| crystal | space group | case | method | remark | result | experimental value |
|---|---|---|---|---|---|---|
| ordered Sn₀.₇₅Si₀.₂₅O₂ | C2/m, monoclinic | +1% (001) biaxial strain, out-of-plane dimension fixed | r2SCAN | - | theoretical Eg 1.87 eV | - |
| inverse spinel Mg₂O₄Sn | Imma, orthorhombic | shear strain of +3% between the [010] and [001] directions | PBE+D3 | doubtful | hole effective mass mh* harmonically averaged over directions 2.357 m₀ | - |
| CoFePtTi | P4mm, tetragonal | - | PBE | - | cell length a 3.136 Å; c-axis length 5.539 Å; mass per unit volume 10.90 g/cm^3; average nearest-neighbor distance ⟨dNN⟩ 2.524 Å | - |
| Cu₂Se₄SnZn | I4̄2m, tetragonal | -2.4% equibiaxial strain in (110) | HSE03 | - | theoretical direct band gap 0.330 eV | unstrained Cu2Se4SnZn (tetragonal, I-4): band gap = 1.0 eV |
| ordered NiGe₀.₂₅Si₀.₇₅ | R3, rhombohedral | - | MACE-MPA-0 (machine-learned potential) | - | G_VRH 55.22 GPa; E_VRH 149.8 GPa; elastic stiffness constant C11 264.8 GPa; elastic stiffness constant C12 131.6 GPa; elastic stiffness constant C13 137.2 GPa; elastic stiffness constant C33 230.2 GPa | - |
| α-quartz O₂Si | P3₁21, trigonal | +2% (0001) biaxial strain, out-of-plane dimension fixed | BKS (force field) | without LO-TO splitting | top zone-centre optical mode 1227 cm^-1 | unstrained O2Si (P3221): highest zone-centre phonon = 1157 cm⁻¹ (1.5 K, infrared reflectivity fit) |
| Pd₂Sr₂Zn | C2/c, monoclinic | - | PBEsol | - | volume 23.2 Å^3/atom | - |
| ordered Ta₀.₅Nb₀.₅C | P3m1, trigonal | in the TaNbN₂ lattice | LDA | - | average DOS within approximately ±0.2 eV of the Fermi level 0.643 states/eV per atom; mean Fermi velocity ⟨vF⟩ 4.253 10⁵ m/s | - |
| NiPt₃Se₄ | R3m, rhombohedral | in the Pt₃NiTe₄ lattice | rev-vdW-DF2 | - | average DOS within approximately ±0.2 eV of the Fermi level 0.624 states/eV per atom | - |
| Mn₃Sn | P6₃/mmc, hexagonal | in the ferromagnetic phase | PBEsol | - | cell length a 5.376 Å; c-axis length 4.255 Å; mass per unit volume 8.842 g/cm^3; average nearest-neighbor distance ⟨dNN⟩ 2.498 Å | - |
| As₂LaRu₃ | P6/mmm, hexagonal | +1.6% equibiaxial strain in (0001) | LAK | - | average DOS within approximately ±0.2 eV of the Fermi level 0.580 states/eV per atom | - |
| Au₂Sc | P6/mmm, hexagonal | under an applied pressure of 3 GPa | MACE-MPA-0 (machine-learned potential) | - | elastic stiffness constant C44 8.82 GPa; isotropic Poisson ratio (VRH) 0.446; longitudinal wave velocity of the polycrystalline aggregate 3.070 km/s; isotropic aggregate VS 0.956 km/s; ΘD (elastic) 121.3 K | - |